Computed values

nickel (Ni) (Fm-3m, #225) was studied in LDA, where its density of states within about 0.4 eV of the Fermi level equals 1.501 states/eV per atom, its spin polarisation near the Fermi level equals -63.61 % and its largest spin moment on one atom equals 0.639 μB. Measurements on it find an ordered moment of 0.6 μB (for Ni, reduced to saturation at 0 K).

P(As)^0 (site 4 of 4) in ordered AlP0.2As0.8 (Cm, #8) (30-atom cell) was studied in HSE06@PBE, where its theoretical widest gap near the Fermi level equals 2.103 eV and its theoretical gap between filled and empty levels equals 2.103 eV.

V(Sr)^0 (7-fold site) in SnSr2S4 (Ama2, #40) (28-atom cell) was studied in HSE06@PBE, where its theoretical widest gap near the Fermi level equals 2.604 eV and its theoretical gap between filled and empty levels equals 2.604 eV.

Within WC, Ni3Cu2Al5 (C2/m, #12) is found to have a density of states within about 0.4 eV of the Fermi level of 0.345 states/eV per atom.

Ni(Cu) (next to 8 Al and 6 Cu) in Al8Cu6IrRu (Cmmm, #65) (8.33% Ni) was studied in PBE, where its density of states within about 0.4 eV of the Fermi level equals 0.247 states/eV per atom.

Within LDA, Ag(Mg) (site 2 of 2) in ordered Mg2Ge0.5Sn0.5O4 (P3m1, #156) (1 in 8) is found to have a net spin moment of the cell of 1 μB and a largest spin moment on one atom of 0.469 μB.

Within AM05, As(Sn) (site 3 of 3) in ordered Sn0.25Si0.75 (R3, #146) (1 in 6) (remark: doubtful: it includes the strain energy of another functional's geometry) is found to have a substitution energy of 0.13 eV.

Within PBE, HfGeTe4 (Cmc2_1, #36) (remark: doubtful: it includes the strain energy of another functional's geometry) is found to have a formation energy of -0.41 eV/atom.